Simulation summary

With DFT (PBEsol), we obtain for a (110) film of ZnSnSb2 (about 9 Å thick, with As for the outermost Sb) an electron affinity of 4.48 eV.

Calculations on the (010) facet of In2GaSb2As [#8] (9.0 Å thick layer) with DFT (PBE) yield an electron affinity of 3.90 eV.

With HSE06@PBE, we obtain for a (010) surface slab of GaAl2As3 (~12 Å thick ({110} of the parent cubic lattice), outermost As replaced by P) an electron affinity of 3.95 eV.

With DFT (PBEsol), we obtain for the (010) facet of YSc2In2N5 [#71] (7.0 Å thick layer) an electron affinity of 2.63 eV.

With DFT (PBEsol), we obtain for the (11-20) surface of CdHgS2 [P3m1] (6.2 Å film) an electron affinity of 4.28 eV.

Calculations on a nanosheet of 4H-tin disulfide (1-layer) with DFT-LDA yield an electron affinity of 5.49 eV. Experiment gives SnS2 (P-3m1) an electron affinity of 4.24 eV.

Calculations on the (0001) facet of phenacite-type germanium nitride (4.7 Å thick layer) with HSE06+D3(BJ) yield an electron affinity of 5.51 eV.

Calculations on the (010) facet of TiPdSi2 [#26] (4.8 Å thick layer) with optB88-vdW yield an electron affinity of 4.52 eV.

Calculations on the (100) facet of beta-gallium oxide (6.0 Å thick layer) with PBEsol+D3(BJ) yield an electron affinity of 4.91 eV. Experimentally, it has an electron affinity of 4 eV (single crystal, (100) face, photoemission spectroscopy).

With HSE06@PBE, we obtain for the (100) facet of CaMgH4 [#11] (11.5 Å thick layer) an electron affinity of 2.71 eV.

Calculations on a nanosheet of 3R-tungsten disulfide [#160] (1-layer) with DFT (PBE) yield an electron affinity of 3.75 eV.

With DFT-LDA, we obtain for a sheet of Mo2SSe3 [Pmn21] (1 layer) (remark: doubtful) an electron affinity of 4.38 eV.